TiSi in #65 ((100) biaxial strain, ε = +3%) was studied in DFT-PBEsol, where its electronic DOS in a window of about ±0.2 eV centered on the Fermi energy equals 0.600 states/eV per atom and its average of the two in-plane principal stresses (tension taken as positive) equals 5.376 GPa.

Within DFT-PBE, SiC in #187 (remark: doubtful: it includes the strain energy of another functional's geometry) is found to have a ΔE$_{f}$ of 1.03 eV/atom. In the lab, SiC (phase not stated) shows a formation enthalpy of -65.3 kJ/mol (298 K).

Hf$_{2}$S$_{3}$Se in #156 was studied in PBE+D3(BJ) (remark: doubtful), where its V/N equals 22.3 Å³ per atom.

A nanosheet of Sn$_{2}$SSe$_{3}$ (in the unit cell of Mo$_{2}$SSe$_{3}$) was studied in DFT-r2SCAN, where its work function equals 5.54 eV.

Within DFT-PBEsol, Al$_{5}$In$_{2}$As$_{7}$ in #119 ((110) biaxial strain, ε = +3%) is found to have a V/N of 25.0 Å³ per atom.

Within DFT-PBE, CsCl-type FeCo (pressure: 1.5 GPa) is found to have a V/N of 11.5 Å³ per atom. As measured, FeCo (Pm-3m) at ambient pressure has a volume of 11.66 Å³/atom (diffraction).

Within DFT-PBE, FeNi in #166 is found to have a net magnetic moment μ of 1.59 μB per atom. Measurements on Fe0.5Ni0.5 (alloy, Fm-3m) find a saturation moment per atom of 1.69 μB (experimental value quoted from Swartzendruber et al.).

BAlN$_{2}$ in #115 was studied in rSCAN, where its V/N equals 8.0 Å³ per atom.

Within DFT-PBE, Ge9Si7 in P3m1 (+0.5% biaxial strain in the (10-10) plane) is found to have a ΔE vs. the undeformed cell of 0.464 meV atom⁻¹ and an average of the two in-plane principal stresses (tension taken as positive) of 0.801 GPa.

Within MACE-MPA-0 (machine-learned potential), GeHf$_{2}$O$_{6}$ in #5 is found to have a compression modulus of 21 GPa.

1T-SnSe$_{2}$ in #164 ((0001)-plane biaxial strain: +3%, cell clamped out of plane) was studied in PBE+D3(BJ), where its average nearest-neighbor distance equals 2.768 Å, its smallest first-neighbour distance of selenium equals 2.768 Å and its longest Se–neighbour distance in the first coordination sphere equals 2.768 Å.

Within DFT (LDA), demicheleite-(Br) (BiSBr) in Pnma (+3.6% uniaxial strain along [010], other dimensions held) is found to have an electron effective mass of 0.41 m_e.